First-principles data

TiMo3 (R-3m); EAM (force field); cell volume per atom 16.0 A^3/atom
Ta6NbC7 (R-3m), -1% biaxial strain in the (0001) plane; PET-MAD-S 1.6 (machine-learned potential); cell volume per atom 11.0 A^3/atom
WC-type MoP, uniaxial strain ε = -2.4% along [0001]; r²SCAN; cell volume per atom 14.3 A^3/atom [observed: unstrained MoP (P-6m2): volume 14.35 Å³/atom (diffraction)]
AlCeGe (I41md, No. 109); SevenNet-l3i5 (machine-learned potential); cell volume per atom 22.3 A^3/atom
ordered Sn0.125Si0.375Ge0.5 (I-42m, No. 121); MACE-MPA-0 (machine-learned potential); cell volume per atom 23.2 A^3/atom
Hf3C2 (P63/mmc, No. 194); r²SCAN; cell volume per atom 15.1 A^3/atom
β-SnSe, (010) in-plane biaxial strain of +1%; LDA; cell volume per atom 25.7 A^3/atom [observed: unstrained SnSe (Fm-3m): volume 27.27 Å³/atom (diffraction)]
ordered InTe0.5Se0.5 (R3m, No. 160), at 4 GPa; r²SCAN+rVV10; cell volume per atom 29.2 A^3/atom